DFT results

We ran r2SCAN+D3(BJ) on C3H3BrO2 (Cmc21) (at 1 GPa) and found that its onset of strong absorption (10 per μm) is 3.106 eV, its reflectance at 589 nm is 12.20 %, its refractive index at 589 nm is 2.074, its extinction coefficient at 589 nm is 0.000, its refractive index at 193 nm is 1.743 and its extinction coefficient at 193 nm is 0.898.
We ran r2SCAN0 on YInPbCl6 (P312) and found that its theoretical band gap is 5.6 eV.
We ran DFT (r2SCAN) on orthorhombic Ge₂STe (Pmc2₁, #26) (remark: doubtful: it relaxed to a cell whose proportions differ from the given one's by over 8%) and found that its formation energy is 0.0 eV/atom.
We ran hybrid DFT (HSE06) on γ-Si3N4 (Fd-3m) (+1.5% biaxial strain in the (111) plane) and found that its volume is 8 Å³/atom. Measurements on unstrained Si3N4 (P63/m) find a volume of 10.42 Å³/atom (diffraction).
When tetragonal digallium pentatelluride (I4/m, #87) (+1% strain applied along the [100] axis) is calculated with MS-PBEl (remark: doubtful), the hole mass (harmonic mean over directions) is 0.417 m_e.
When orthorhombic AlBa₂Zn (Imm2, #44) (-2.25% biaxial strain in (100), no Poisson relaxation) is calculated with DFT (r2SCAN) (remark: doubtful: the k-mesh, or the interpolation on it, may be too coarse), the shortest distance from Zn to its first shell of neighbours is 2.546 Å and the longest distance from Zn to its first shell of neighbours is 2.546 Å.
We ran hybrid DFT (HSE06) on orthorhombic CN₂Nb₂W₂ (Imm2, #44) and found that its theoretical band gap is 0.0 eV.
We ran HSE06+D3 on α-elemental nitrogen (Pa-3, #205) and found that its mean distance to the nearest neighbour is 1.102 Å, its shortest distance from N to its first shell of neighbours is 1.102 Å and its longest distance from N to its first shell of neighbours is 1.102 Å.
When CoRu2Sb (Fm-3m) (+3% biaxial strain in the (111) plane) is calculated with WC, the density of states within about 0.2 eV of the Fermi level is 1.024 states/eV per atom, the mean Fermi velocity is 2.143 10⁵ m/s, the spin polarisation near the Fermi level is -36.92 % and the largest spin moment on one atom is 1.836 μB.
When orthorhombic As₅BGa₂In₂ (Imm2, #44) (ordered Imm2 structure with 60% unlike-atom pairs) is calculated with PET-OMAD-S+D3(BJ) (machine-learned potential), the volume is 22 Å³/atom.
When tetragonal Co₈NbW₃ (P-4m2, #115) is calculated with DFT (r2SCAN), the magnetic moment is 1.3 μB/atom.
When orthorhombic Co₂CuSn₂ (Pmma, #51) (biaxially strained by +0.8% in the (100) plane) is calculated with PBEsol+DMFT, the largest lasting moment of a d shell in the paramagnet is 0.279 μB, the largest instantaneous moment of a d shell is 1.382 μB and the mass enhancement of the quasiparticles is 1.482.